Simulation summary

Compound  Space group  System  Functional  Remark  Result  expt.
ZrCu6Al  P4/mmm  on the lattice of ZrNi6Al  rSCAN  -  mean density of states in a window of roughly ±0.2 eV centred on EF 0.487 states/eV per atom  -
GaSc2Y3N6  Cmmm  -  PET-OMAD-S (machine-learned potential)  -  lowest zone-center optical phonon frequency (negative if imaginary) -205.5 cm⁻¹  -
Li2Be2PBi  P4mm  -  PET-OMAD-S (machine-learned potential)  -  heat of formation -0.27 eV/atom  -
LiSO3F (lithium fluorosulfonate)  C2/m  +0.75% isotropic strain within the (001) plane  r2SCAN+D3(BJ)  -  strain energy 0.239 meV/atom; mean in-plane stress σ∥ (positive = tensile) 0.421 GPa  -
Cd4SSeTe2  I-42m  -  hybrid DFT (HSE06)  -  lattice constant a 6.296 Å; c-axis length 12.54 Å; ρ_calc 5.449 g/cm^3; mean distance to the closest neighbouring atom 2.656 Å; average distance from Cd to its 4 nearest neighbors 2.726 Å  -
CoZrMg  Cmcm  -  DFT (r2SCAN)  -  maximum distance from Mg to its first-shell neighbors 2.601 Å  -
WTa2O8  Cm  (001) in-plane biaxial strain of +2.25%, no out-of-plane cell relaxation  DFT (PBEsol)  doubtful  d_min(W–first shell) 1.779 Å; maximum distance from W to its first-shell neighbors 2.097 Å  -
Ca2Ba2SbTe2Cl  I4/mmm  -  PET-MAD-S 1.6 (machine-learned potential)  -  C44 12.45 GPa; highest Gamma-point phonon wavenumber of the calculated cell 160.8 cm⁻¹; Poisson's ratio from the Hill-averaged bulk and shear moduli 0.245; longitudinal sound speed in the polycrystalline material 3.607 km/s; polycrystalline transverse sound velocity 2.097 km/s; θD from elastic constants 206.4 K  -
W2VNb  F-43m  -  PET-OMAD-S (machine-learned potential)  -  lowest zone-center optical phonon frequency (negative if imaginary) 169.5 cm⁻¹  -
CrMo2Ir6Zn3  Cmmm  -  DFT (r2SCAN)  -  heat of formation -0.27 eV/atom  -
PdRh  P-6m2  lattice fixed to that of PtPd  DFT (LDA)  doubtful  Drude ħω_p (rms average over x, y and z) 6.111 eV; intraband plasma frequency ωp (E ∥ ab) 6.230 eV; Drude plasma frequency for light polarized along c 5.865 eV; orientation-averaged ρλ product 4.851 10⁻¹⁶ Ω m²; in-plane ρλ product 5.139 10⁻¹⁶ Ω m²; product of resistivity and electron mean free path along the c direction 4.363 10⁻¹⁶ Ω m²  -
Zn4CdSSe4  R3m  -  DFT (LDA)  doubtful: it includes the strain energy of another functional's geometry  heat of formation -0.64 eV/atom  -
Al2Zn2MgSr  P-3m1  -  MACE-MPA-0 (machine-learned potential)  -  volume per atom 21.7 Å3/atom  -
PdPtH6  R-3  -  hybrid DFT (HSE06)  -  heat of formation 0.06 eV/atom  -
SnZr3  P63/mmc  -  r2SCAN+SOC  -  mean density of states in a window of roughly ±0.2 eV centred on EF 0.806 states/eV per atom  -
InGaS2Se  Cmc21  -2.25% uniaxial strain along [010], other dimensions held  r2SCAN+D3(BJ)  without LO-TO splitting  maximum zone-center phonon frequency (no LO-TO splitting) 390 cm⁻¹  -
Ni5Mo  Cmmm  -  hybrid DFT (HSE06)  -  heat of formation 0.15 eV/atom  -
Mo2Pt3Ag3  Amm2  -  DFT (r2SCAN)  -  mean density of states in a window of roughly ±0.2 eV centred on EF 0.933 states/eV per atom  -
Tl2Fr2I3Br  Pm  under uniaxial strain of -2% in the [001] direction  LC-ωPBE  -  calculated bandgap 8.25 eV  -
M-type lutetium tantalate  -  under uniaxial strain of -1.5% in the [001] direction  DFT (PBEsol)  -  volume per atom 11.6 Å3/atom  unstrained LuTaO4 (P2/c): volume = 11.92 Å³/atom (diffraction)
Sn2MgS3  P-3m1  -  WC  -  mean density of states in a window of roughly ±0.2 eV centred on EF 0.037 states/eV per atom  -
SrCaAu2Ga2  P-3m1  -1.5% uniaxial strain along [1-100]  DFT (PBEsol)  -  volume per atom 22.4 Å3/atom  -
Heusler SnPd2Ti  -  -  DFT (r2SCAN)  -  mean density of states in a window of roughly ±0.2 eV centred on EF 0.579 states/eV per atom; mean carrier speed at the Fermi energy 3.711 10⁵ m/s  -
CsWBr6 (cesium hexabromotungstate(V))  R-3m  +1.5% isotropic strain within the (0001) plane  SevenNet-l3i5 (machine-learned potential)  -  lowest zone-center optical phonon frequency (negative if imaginary) 17.41 cm⁻¹  -